{"formula": "CdMgSSe", "sg": "P3m1", "case": "+0.5% uniaxial strain along [1-100]", "xc": "GGA-PBE", "harmonic average of the effective mass of holes over crystal directions [m_e]": 0.422, "total energy per atom referenced to zero strain [meV per atom]": 0.069, "uniaxial stress (tension positive) [GPa]": 0.236}
{"formula": "hexagonal tripotassium antimonide", "case": "at 3 GPa", "xc": "r²SCAN", "softest optical mode frequency at q = 0 (negative if unstable) [1/cm]": 27.78}
{"formula": "Hf3Nb3C4", "sg": "P3m1", "xc": "LDA", "cell volume per atom [Å^3/atom]": 13.6}
{"formula": "barium hexafluorostannate", "sg": "R-3", "xc": "revPBE", "remark": "doubtful: it relaxed to a cell whose proportions differ from the given one's by over 8%", "harmonic average of the effective mass of holes over crystal directions [m_e]": 6.748}
{"formula": "SbNbCl4I4", "sg": "Imm2", "xc": "PBE+D3(BJ)", "cell volume per atom [Å^3/atom]": 31.8}
{"formula": "CSi5", "sg": "C2/m", "xc": "GGA-PBEsol", "volumetric mass density [g/cm³]": 2.568, "mean NN distance [angstrom]": 2.065, "unit-cell parameter a [angstrom]": 15.70, "lattice parameter b [angstrom]": 3.555, "c-axis lattice parameter [angstrom]": 7.252, "β (conventional cell) [°]": 103.1}
{"formula": "Rh6AgNi", "sg": "P-6m2", "xc": "GGA-PBEsol", "cell volume per atom [Å^3/atom]": 13.6}
{"formula": "ordered Zr0.75Hf0.25O2", "sg": "Pmmm", "xc": "r²SCAN", "remark": "doubtful", "harmonic average of the effective mass of holes over crystal directions [m_e]": 0.708}
{"formula": "Pb2TiNbO6", "sg": "P4/mmm", "case": "at 10 GPa", "xc": "GGA-PBEsol", "cell volume per atom [Å^3/atom]": 12.1}
{"formula": "ordered Ge0.75Si0.25", "sg": "P3m1", "case": "-2.25% biaxial strain in the (0001) plane", "xc": "GFN1-xTB (tight binding)", "cell volume per atom [Å^3/atom]": 22.9}
{"formula": "matlockite-type BaFBr", "sg": "P4/nmm", "xc": "PBE0", "computed minimum vertical band gap [eV]": 6.764, "measured": "band gap 8.3 eV (excitation spectrum threshold)"}
{"formula": "topaz-type Al2GeO4F2", "xc": "GGA-PBEsol", "electron effective mass m* [m_e]": 0.43}